{"compound": "rhombohedral ZnYNS", "space_group": "R3̄m", "method": "PET-OMat-S+D3(BJ) (machine-learned potential)", "volume [Å³ per atom]": 17.0}
{"compound": "tetragonal CdAuBaGe₂", "space_group": "I4̄m2", "method": "r2SCAN", "density [g/cm³]": 8.304, "mean distance to the nearest neighbour [Å]": 2.829, "lattice constant a [Å]": 4.617, "lattice constant c [Å]": 11.10, "mean distance from the Cd site to its 4 nearest neighbours [Å]": 2.749}
{"compound": "tetragonal InNiPd", "space_group": "P4/nmm", "method": "r2SCAN-L", "volume [Å³ per atom]": 16.3}
{"compound": "cubic distrontium germanide (Sr₂Ge)", "space_group": "Fm3̄m", "method": "r2SCAN", "volume [Å³ per atom]": 37.3, "experimental value": "Sr2Ge (Pnma): volume = 33.67 Å³/atom (diffraction)"}
{"compound": "monoclinic ordered Al₀.₅In₀.₅F₂", "space_group": "C2/c", "method": "PBEsol", "remark": "without LO-TO splitting", "top optical phonon [cm⁻¹]": 622}
{"compound": "triclinic H₂GaCl₅", "space_group": "P1", "method": "DD-r2SCANH", "calculated smallest direct gap [eV]": 8.109}
{"compound": "tetragonal In₄N₂PAs", "space_group": "I4̄", "method": "HSE06", "calculated band gap [eV]": 0.38}
{"compound": "HfPSe", "space_group": "Immm", "method": "PET-OMat-S (machine-learned potential)", "energy of formation [eV per atom]": -1.07}
{"compound": "orthorhombic CuCa₂Si", "space_group": "Amm2", "system": "lattice fixed to that of Ca₂IrSi", "method": "HSE06", "density of states within about 0.2 eV of the Fermi level [states/eV per atom]": 0.487, "mean Fermi velocity [10⁵ m/s]": 4.437}
{"compound": "trigonal Ti₂WTaS₈", "space_group": "P3m1", "method": "rVV10", "density of states within about 0.4 eV of the Fermi level [states/eV per atom]": 0.417, "shear modulus (Hill average) [GPa]": 23.37, "Young's modulus (Hill average) [GPa]": 60.82, "elastic constant C11 [GPa]": 173.9, "elastic constant C12 [GPa]": 56.71, "elastic constant C13 [GPa]": 12.01}
{"compound": "CsK2InCl4", "space_group": "P2/m", "method": "r2SCAN+rVV10", "calculated smallest direct gap [eV]": 3.759}
{"compound": "cubic HfAg₃NaS₄", "space_group": "P4̄3m", "method": "r2SCAN", "lattice constant a [Å]": 6.108, "density [g/cm³]": 4.762, "mean distance to the nearest neighbour [Å]": 2.520, "shortest distance from S to its first shell of neighbours [Å]": 2.415, "longest distance from S to its first shell of neighbours [Å]": 2.874}